NiO (Fm-3m), (110) surface, 4.3 Å film by rev-vdW-DF2 (remark: doubtful) => WF 4.96 eV [experiment: NiO (Fm-3m): work function = 6.3 eV (photoemission spectroscopy)]
Ge2Si3 (C2/m), antimony substituting for germanium (next to 4 Ge), 1 in 12 by r2SCAN+rVV10 (remark: doubtful: it includes the strain energy of another functional's geometry) => substitution energy E_sub 1.19 eV
Si4Sn3Ge (Pm-3m) by PET-OMAD-S (machine-learned potential) => atomic volume 20.7 Å³ per atom
nisbite (nickel diantimonide), neutral nickel monovacancy, 24-atom cell by PBE => electronic density of states near the Fermi level (within about 0.4 eV) 0.477 states/eV per atom
TiVS2, (010) film, about 12 Å thick (on the ordered crystal's own axes), with Hf for the outermost Ti by LDA (VWN) => electronic density of states near the Fermi level (within about 0.2 eV) 0.676 states/eV per atom
Mg2Cl3Br(11-20) surface (P-6m2), 4.3 Å film by HSE03 => calculated VBM–CBM gap 4.66 eV
Al8As7Sb (C2), gallium substituting for aluminum (site 2 of 4), 1 in 16 by HSE06 (remark: doubtful: the k-points may have missed a band edge, or a crossing of bands) => calculated max. energy gap near EF 1.939 eV, calculated energy gap between occupied and unoccupied states 1.939 eV
silver chromium diselenide (AgCrSe2) (R3m) by PBE => net spin moment 0.75 μB/atom [experiment: saturation moment per atom = 0.7 μB (hexagonal delafossite-type, polar R3m, single crystal, in a saturating field, pulsed-field magnetization)]
zirconium titanate (ZrTiO4) (C2/m), (100) face, 18.2 Å film by LDA => E_vac − E_CBM 4.20 eV
TiZrBa2O6 (Fm-3m) by PBE => maximum phonon frequency at Γ (simulation cell) 747.2 cm-1
BiP6 (P-1) by PBE+D3(BJ) => calculated VBM–CBM gap 0.00 eV
TlScS2(11-20) surface (P6_3/mmc), 5.6 Å film by r2SCAN => mean nearest-neighbor separation 2.604 Å, vertical distance between the film's topmost and bottommost nuclei 4.904 Å, closest atom–atom distance 2.440 Å
ZnCdSe2 (Cm) by PBE0@PBE => calculated VBM–CBM gap 2.48 eV [experiment: ZnCdSe2 (alloy, F-43m): band gap = 2.1 eV (experimental value quoted from Adachi's 2009 compilation)]
Nb3B2 (P4/mbm) by LDA => electronic density of states near the Fermi level (within about 0.2 eV) 0.273 states/eV per atom
ZrHf2S2Se4, freestanding sheet by HSE06 => ionization energy 6.27 eV
rucklidgeite (Bi2PbTe4), freestanding sheet, 1 layer by LAK => effective mass of electrons 0.12 m₀